Compound & Symmetry & Case & Theory & Remark & Result & measured \\
\hline
tetragonal Ba2CaReO6 & - & (100) facet, 5.9 Å film & DFT-HSE06 & - & DOS near EF (about ±0.2 eV) 0.459 states/eV per atom & - \\
Zn2Si3O8 & C2/m & sulfur atom occupying an oxygen lattice site (SO) (site 1 of 4), 1 in 24 & DFT-r2SCAN & - & calculated largest spacing between adjacent energy levels near the Fermi level 3.702 eV; calculated occupied-unoccupied gap 3.702 eV & - \\
VAlO3 & P2_1/m & - & DFT-PBEsol & not the ground state & bulk modulus B0 131 GPa & - \\
Sr2FeO3 & Immm & (010) facet, 7.6 Å film & DFT-HSE06 & doubtful: the run may have ended in a false, metastable or unconverged electronic or spin state & electron work function 2.7 eV & - \\
BaSrIr2 & Pmc21 & - & PET-OMat-S (machine-learned potential) & - & transverse sound velocity vt of the polycrystalline aggregate 1.510 km s⁻¹; elastic Debye temperature θD 162.3 K & - \\
PtN2O2 & R-3m & gold atom occupying a platinum lattice site (AuPt), 1 in 7 & DFT-HSE06 & doubtful: it includes the strain energy of another functional's geometry & substitution energy 3.4 eV & - \\
Ta3W3Mo & R3m & chromium atom occupying a molybdenum lattice site (CrMo), 1 in 4 & r2SCAN+rVV10 & - & DOS near EF (about ±0.4 eV) 0.595 states/eV per atom & - \\
CaSnO3 & R-3 & Sc substituting for Sn, 12.5% Sc & DFT-HSE06 & - & calculated largest spacing between adjacent energy levels near the Fermi level 4.134 eV; calculated occupied-unoccupied gap 0.536 eV; M_tot per cell 1 Bohr magnetons; largest single-site spin moment (m_max) 0.279 Bohr magnetons & undoped CaSnO3 (R-3): band gap = 4.4 eV (powder, optical absorption) \\
Mo5Se8Te2 & Cm & sheet, 1 layer & rVV10 & - & electron affinity χ 4.0 eV & - \\
Hf2TiNbN4 & I-4m2 & (100) surface, 11.0 Å film & DFT-HSE06 & - & calculated energy gap 0.0 eV & - \\
IrGaO4 & I4_1md & carbon atom occupying an oxygen lattice site (CO) (next to 2 Ga and 1 Ir), 12.5% C & DFT-r2SCAN & - & DOS near EF (about ±0.4 eV) 0.363 states/eV per atom & - \\
SnGe3O8 & C2 & boron atom occupying a germanium lattice site (BGe) (site 2 of 2), 1 in 6 & DFT-HSE06 & - & calculated largest spacing between adjacent energy levels near the Fermi level 2.534 eV; calculated occupied-unoccupied gap 2.094 eV; M_tot per cell 1 Bohr magnetons; largest single-site spin moment (m_max) 0.381 Bohr magnetons & - \\
Hf2SnSe6 & - & Pb substituting for Sn in a sheet, 1 in 4 & DFT-r2SCAN & - & electron affinity χ 6.0 eV & - \\
Ga2Al3P3Sb2 & Imm2 & neutral antimony-site vacancy (VSb), 30-atom cell, from the pure elements & DFT-r2SCAN & - & formation energy 3.2 eV & - \\
zircon (ZrSiO4) & - & chromium atom occupying a silicon lattice site (CrSi), 1 in 8 & r2SCAN+rVV10 & - & substitution energy 3.6 eV & - \\
CoNi3GeSi3 & Pmm2 & Au substituting for Ni (10-fold site), 1 in 12 & DFT-r2SCAN & - & unit-cell parameter a 3.227 Å; cell parameter along the b axis 6.272 Å; cell parameter along the c axis 4.722 Å; average of the 10 shortest interatomic distances from the doping site 2.579 Å; volume change per atom 2.734 % & - \\
Ba6RhSb2 & P31m & - & DFT-r2SCAN & - & DOS near EF (about ±0.4 eV) 0.787 states/eV per atom & - \\
Cu2InBi2Se2O4 & I4/mmm & tungsten atom occupying a bismuth lattice site (WBi), 1 in 8 & rVV10 & - & substitution energy -0.5 eV & - \\
BaMgF4 & Cmcm & - & DFT-HSE06 & - & calculated energy gap 9.2 eV & BaMgF4 (Cmc21): optical gap = 9.5 eV (absorption onset from transmission and excitation spectra) \\
CaIn2Te2S2 & C2 & - & DFT-HSE06 & - & formation energy per atom -0.9 eV atom⁻¹ & - \\
NbRhP & Pnma & neutral phosphorus-site vacancy (VP), 24-atom cell, from the pure elements & DFT-HSE06 & doubtful: it includes the strain energy of another functional's geometry & formation energy 3.4 eV & - \\
SrSi6 & Cmcm & Ni substituting for Si (site 2 of 3), 1 in 36 & DFT-HSE06 & - & DOS near EF (about ±0.4 eV) 0.238 states/eV per atom & - \\
Fe3Co5 & R-3m & neutral boron interstitial (B_i), 32-atom cell & DFT-PBEsol & - & DOS near EF (about ±0.4 eV) 0.954 states/eV per atom; spin polarization P close to the Fermi level -60.89 %; M_tot per cell 63.48 Bohr magnetons; largest single-site spin moment (m_max) 2.700 Bohr magnetons & - \\
Li3SbNi2O6 & C2/m & (010) surface, 8.9 Å film & DFT-HSE06 & - & E_surf 1.2 J/m2 & - \\